Simulation summary

[PBE0] rhombohedral Sn2Pb3S2Se3 (R3m), biaxially strained by +1.5% in the (001) plane (remark: doubtful: the step to a band edge, which was taken from another method's bands, may not hold here): computed direct band gap = 0.883 eV
[WC] trigonal MoWS3Se (P3m1): computed direct band gap = 1.233 eV
[r2SCAN+D3(BJ)-ATM] rhombohedral Al3InO6 (R-3), at the lattice parameters of InGa3O6: computed direct band gap = 3.983 eV
[DFT (LDA)] InGa5N6 (Cm), +2% biaxial strain in the (001) plane: computed direct band gap = 1.027 eV
[PBE0@PBE] hexagonal perovskite caesium magnesium chloride, biaxially strained by +1% in the (0001) plane: computed direct band gap = 7.147 eV; vs measured: unstrained CsMgCl3 (P63/mmc): band gap 8.5 eV
[DFT-PBE] SnGeS2Se2 (P2/m): computed direct band gap = 0.588 eV
[DFT-PBEsol] orthorhombic SnHfS4 (Imma): computed direct band gap = 0.161 eV
[WC] CsInO2 (P63/mmc), at 16 GPa: computed direct band gap = 2.704 eV
[DFT-PBE] MgSnSi2O7 (C2), +3.38% shear strain between [001] and [010]: computed direct band gap = 3.287 eV
[PBEsol+D3] rhombohedral Al2Ga3P5 (R3m): computed direct band gap = 1.840 eV
[DFT-PBE] InGa2P3 (I-4m2), +2.25% shear strain between [100] and [001]: computed direct band gap = 1.232 eV
[PBE0] cubic indium monoarsenide (F-43m): computed direct band gap = 0.839 eV; vs measured: band gap 0.36 eV
[DFT-PBEsol] rhombohedral Zn3Cd2S5 (R3m), (0001) in-plane biaxial strain of +3.6%, no out-of-plane cell relaxation: computed direct band gap = 1.259 eV
[DFT-PBE] germanium(II) selenide, 2D sheet, +1.6% equibiaxial in-plane strain: computed direct band gap = 1.053 eV
[DFT-PBEsol] tetragonal zirconium titanate (I-4m2), at the lattice parameters of HfZrO4: computed direct band gap = 2.296 eV; vs measured: unstrained ZrTiO4 (alloy, Pbcn): band gap 3.65 eV (diffuse reflectance at room temperature)
[DFT-HSE06] cuprite (red copper oxide): computed direct band gap = 2.058 eV; vs measured: band gap 2.2 eV (0 K)